Calculated properties

Formula & Symmetry & observed & Functional & V/N [A^3/atom] \\
\hline
AlPt9Zr2 & P4/mmm & - & DFT (r2SCAN) & 15.8 \\
KMoSbO6 & Ima2 & - & DFT (r2SCAN) & 15.5 \\
CeLi2TeO6 & R-3 & - & DFT (r2SCAN) & 11.9 \\
CoIr & C2/m & - & DFT (r2SCAN) & 12.8 \\
FeMgY & Cmcm & - & DFT (r2SCAN) & 22.5 \\
Pt6Co2V & Fmmm & - & DFT (r2SCAN) & 14.2 \\
GeMoO2 & P2/c & - & r²SCAN+U & 13.5 \\
MnAg3Br6Cl2 & C2/m & - & r²SCAN+U+rVV10 & 25.6 \\
AgLuBaTeS2 & P21/m & - & r²SCAN+rVV10 & 25.9 \\
NO2OsF6 & Cmmm & - & r²SCAN+rVV10 & 12.6 \\
Pd12FeZr3 & P4/mmm & - & DFT (r2SCAN) & 15.6 \\
rhombohedral LiTi2P3O12 & - & volume = 12.11 Å³/atom (diffraction) & DFT (r2SCAN) & 12.2 \\